| Crystal | Symmetry | Functional | V/N [A^3/atom] | measured |
|---|---|---|---|---|
| Co | Fm-3m | SevenNet-l3i5 (machine-learned potential) | 11 | volume = 11.17 Å³/atom (diffraction) |